Simulation summary

PET-OMat-S (machine-learned potential) gives intermetallic Ba2PtAu (R3m) an elastic stiffness coefficient c44 of 3.39 GPa, a maximum zone-centre vibrational frequency of the computational cell of 124.4 cm⁻¹, a ν (Hill average) of 0.285, a longitudinal wave velocity of the polycrystalline aggregate of 1.880 km s⁻¹, a transverse sound velocity vt of the polycrystalline aggregate of 1.030 km s⁻¹ and a θD^el of 99.15 K.
In experiments on CdSe (P63mc), the C44 is 13.17 GPa (single crystal, 298 K), the Poisson's ratio is 0.38 (polycrystal, 295 K, from pulse-echo speeds of sound), the longitudinal speed of sound is 3.57 km/s (single crystal, low temperature, resonant Brillouin scattering), the transverse speed of sound is 1.59 km/s and the Debye temperature is 181 K. r2SCAN gives wurtzite CdSe an elastic stiffness coefficient c44 of 12.83 GPa, a ν (Hill average) of 0.370, a longitudinal wave velocity of the polycrystalline aggregate of 3.614 km s⁻¹, a transverse sound velocity vt of the polycrystalline aggregate of 1.643 km s⁻¹ and a θD^el of 179.6 K.
In the lab, MgO (Fm-3m) shows a Poisson's ratio of 0.18 (295 K, Voigt-Reuss-Hill average of measured elastic constants) and a Debye temperature of 942 K (from elastic constants, from Voigt-Reuss-Hill speeds of measured elastic constants). In the lab, MgO (periclase, Fm-3m) shows a longitudinal speed of sound of 9.7 km/s (298 K, isotropic aggregate (VRH)). In the lab, MgO (rock salt, Fm-3m) shows a transverse speed of sound of 6.014 km/s (300 K, Hill average of single-crystal constants, ultrasonic pulse). PET-OMat-S+D3(BJ) (machine-learned potential) predicts that wurtzite MgO has an elastic stiffness coefficient c44 of 60.28 GPa, a ν (Hill average) of 0.336, a longitudinal wave velocity of the polycrystalline aggregate of 7.760 km s⁻¹, a transverse sound velocity vt of the polycrystalline aggregate of 3.859 km s⁻¹ and a θD^el of 565.3 K.
MACE-MPA-0 (machine-learned potential) predicts that intermetallic Ti4Co (I4/m) has an elastic stiffness coefficient c44 of 35.19 GPa, a ν (Hill average) of 0.391, a longitudinal wave velocity of the polycrystalline aggregate of 5.419 km s⁻¹, a transverse sound velocity vt of the polycrystalline aggregate of 2.293 km s⁻¹ and a θD^el of 311.1 K.
MACE-MPA-0 (machine-learned potential) predicts that lanthanum zirconium titanium germanide (La2ZrTiGe2) (P-4m2) has an elastic stiffness coefficient c44 of 22.72 GPa, a maximum zone-centre vibrational frequency of the computational cell of 185.8 cm⁻¹, a ν (Hill average) of 0.286, a longitudinal wave velocity of the polycrystalline aggregate of 3.829 km s⁻¹, a transverse sound velocity vt of the polycrystalline aggregate of 2.098 km s⁻¹ and a θD^el of 240.5 K.
SevenNet-l3i5 (machine-learned potential) predicts that LaRh2Si2O (I4/mmm) has an elastic stiffness coefficient c44 of 25.13 GPa, a maximum zone-centre vibrational frequency of the computational cell of 440.7 cm⁻¹, a ν (Hill average) of 0.421, a longitudinal wave velocity of the polycrystalline aggregate of 5.220 km s⁻¹, a transverse sound velocity vt of the polycrystalline aggregate of 1.932 km s⁻¹ and a θD^el of 256.2 K.
PET-OMat-S (machine-learned potential) gives AsHfPRh2 (P-3m1) (2 + 2 superlattice) an elastic stiffness coefficient c44 of 70.87 GPa, a ν (Hill average) of 0.351, a longitudinal wave velocity of the polycrystalline aggregate of 4.846 km s⁻¹, a transverse sound velocity vt of the polycrystalline aggregate of 2.321 km s⁻¹ and a θD^el of 304.3 K.
MACE-MPA-0 (machine-learned potential) predicts that intermetallic MnCu4ZnGa2 (P4/mmm) has an elastic stiffness coefficient c44 of 61.89 GPa, a ν (Hill average) of 0.376, a longitudinal wave velocity of the polycrystalline aggregate of 4.272 km s⁻¹, a transverse sound velocity vt of the polycrystalline aggregate of 1.907 km s⁻¹ and a θD^el of 270.4 K.
EAM (force field) predicts that intermetallic W2Ag2CuAl3 (P4mm) has an elastic stiffness coefficient c44 of 53.86 GPa, a ν (Hill average) of 0.370, a longitudinal wave velocity of the polycrystalline aggregate of 4.299 km s⁻¹, a transverse sound velocity vt of the polycrystalline aggregate of 1.952 km s⁻¹ and a θD^el of 258.3 K.
PET-MAD-S 1.6 (machine-learned potential) gives KNaTe (P4/nmm) an elastic stiffness coefficient c44 of 10.05 GPa, a maximum zone-centre vibrational frequency of the computational cell of 193.9 cm⁻¹, a ν (Hill average) of 0.256, a longitudinal wave velocity of the polycrystalline aggregate of 3.263 km s⁻¹, a transverse sound velocity vt of the polycrystalline aggregate of 1.869 km s⁻¹ and a θD^el of 189.8 K.
MACE-MPA-0 (machine-learned potential) gives YNi2SiGe (P4/nmm) (1 + 1 superlattice) an elastic stiffness coefficient c44 of 71.36 GPa, a maximum zone-centre vibrational frequency of the computational cell of 341.5 cm⁻¹, a ν (Hill average) of 0.299, a longitudinal wave velocity of the polycrystalline aggregate of 5.473 km s⁻¹, a transverse sound velocity vt of the polycrystalline aggregate of 2.930 km s⁻¹ and a θD^el of 390.5 K.
PET-MAD-S 1.6 (machine-learned potential) gives intermetallic MgHfZrPd (P4mm) an elastic stiffness coefficient c44 of 64.09 GPa, a ν (Hill average) of 0.284, a longitudinal wave velocity of the polycrystalline aggregate of 4.054 km s⁻¹, a transverse sound velocity vt of the polycrystalline aggregate of 2.225 km s⁻¹ and a θD^el of 271.8 K.
PET-OMAD-S (machine-learned potential) gives CHfSZr (P-6m2) an elastic stiffness coefficient c44 of 140.1 GPa, a ν (Hill average) of 0.224, a longitudinal wave velocity of the polycrystalline aggregate of 5.968 km s⁻¹, a transverse sound velocity vt of the polycrystalline aggregate of 3.558 km s⁻¹ and a θD^el of 478.0 K.
PET-OMat-S+D3(BJ) (machine-learned potential) predicts that C2SSeY4 (R3m) (1 + 1 superlattice) has an elastic stiffness coefficient c44 of 52.93 GPa, a ν (Hill average) of 0.243, a longitudinal wave velocity of the polycrystalline aggregate of 5.946 km s⁻¹, a transverse sound velocity vt of the polycrystalline aggregate of 3.463 km s⁻¹ and a θD^el of 427.4 K.
SevenNet-0 (machine-learned potential) predicts that intermetallic Sc4RuCu2Ga (R-3m) has an elastic stiffness coefficient c44 of 21.68 GPa, a ν (Hill average) of 0.394, a longitudinal wave velocity of the polycrystalline aggregate of 4.824 km s⁻¹, a transverse sound velocity vt of the polycrystalline aggregate of 2.018 km s⁻¹ and a θD^el of 261.3 K.
PET-OMAD-S (machine-learned potential) predicts that HfZrCSe (P-6m2) has an elastic stiffness coefficient c44 of 131.4 GPa, a maximum zone-centre vibrational frequency of the computational cell of 567.8 cm⁻¹, a ν (Hill average) of 0.222, a longitudinal wave velocity of the polycrystalline aggregate of 5.584 km s⁻¹, a transverse sound velocity vt of the polycrystalline aggregate of 3.337 km s⁻¹ and a θD^el of 439.0 K.
r2SCAN gives CdAs2 (I4122) an elastic stiffness coefficient c44 of 33.67 GPa and a ν (Hill average) of 0.288.